{"formula": "tetragonal FeRh4In5", "sg": "P4/mmm, #123", "xc": "DFT (r2SCAN)", "volume [Å³/atom]": 17}
{"formula": "tetragonal tellurium", "sg": "P41, #76", "xc": "HSEsol", "computed band gap [eV]": 0.6, "experiment": "Te (P3121): band gap = 0.33 eV"}
{"formula": "Mg2PbZnTe4", "sg": "Cm", "case": "on the lattice of Mg2CdZnTe4", "xc": "DFT (PBEsol)", "computed smallest direct gap [eV]": 1.149}
{"formula": "orthorhombic La2Lu2SiGeO", "sg": "Cmcm, #63", "xc": "BEEF-vdW", "computed band gap [eV]": 0.0}
{"formula": "hexagonal CsBrF2", "sg": "P63/mmc, #194", "case": "at the lattice parameters of CsIF2", "xc": "hybrid DFT (HSE06)", "elastic constant C33 [GPa]": 19.35, "elastic constant C44 [GPa]": 0.84, "Poisson's ratio (Hill average)": 0.396, "longitudinal speed of sound in a polycrystal [km/s]": 1.990, "transverse speed of sound in a polycrystal [km/s]": 0.826, "elastic Debye temperature [K]": 85.85}
{"formula": "tetragonal ZrVNi2Ge4", "sg": "P4mm, #99", "xc": "DFT (PBEsol)", "volume [Å³/atom]": 15}
{"formula": "rhombohedral NaLi2Rh3S6", "sg": "R-3, #148", "case": "ε_[0001] = +0.8%, uniaxial", "xc": "hybrid DFT (HSE06)", "lattice constant a [Å]": 6.150, "lattice constant c [Å]": 18.12, "density [g/cm³]": 4.514, "mean distance to the nearest neighbour [Å]": 2.458, "shortest distance from S to its first shell of neighbours [Å]": 2.367, "longest distance from S to its first shell of neighbours [Å]": 2.762}
{"formula": "tetragonal BaCu2O2", "sg": "I41/amd, #141", "xc": "MACE-MPA-0 (machine-learned potential)", "volume [Å³/atom]": 17, "experiment": "volume = 16.48 Å³/atom (diffraction)"}
{"formula": "Gd3SnC", "sg": "Pm-3m", "xc": "DFT (PBEsol)", "computed band gap [eV]": 0.0}
{"formula": "AgInTe2", "sg": "I-42d", "xc": "TM", "computed smallest direct gap [eV]": 0.423, "experiment": "smallest direct gap = 1.12 eV (300 K, absorption)"}
{"formula": "tetragonal ordered LaPd2Sn1.5Si0.5", "sg": "P-4m2, #115", "xc": "DFT (PBEsol)", "remark": "without LO-TO splitting", "top optical phonon [cm-1]": 249}
{"formula": "Cu2Ge", "sg": "P-62m", "xc": "WC", "remark": "doubtful: it includes the strain energy of another functional's geometry", "energy relative to the Fm-3m structure [meV/atom]": -12.20}
{"formula": "tetragonal Hf4O4TeS3", "sg": "I4mm, #107", "case": "I4mm configuration, 43% heteroatomic pairs", "xc": "SevenNet-0+D3(BJ) (machine-learned potential)", "energy relative to the I4mm order with 57% unlike pairs [meV/atom]": 0.000}
{"formula": "α-Ga2O3", "sg": "R-3c", "xc": "DFT (LDA)", "computed smallest direct gap [eV]": 3.029, "experiment": "smallest direct gap = 5.32 eV (corundum)"}
{"formula": "hexagonal DyFe3B2", "sg": "P6/mmm, #191", "xc": "DFT (r2SCAN)", "remark": "doubtful", "density of states within about 0.2 eV of the Fermi level [states/eV per atom]": 1.039}
{"formula": "trigonal MgBeCd4Se6", "sg": "P3m1, #156", "xc": "DFT (PBEsol)", "hole mass (harmonic mean over directions) [m_e]": 0.248}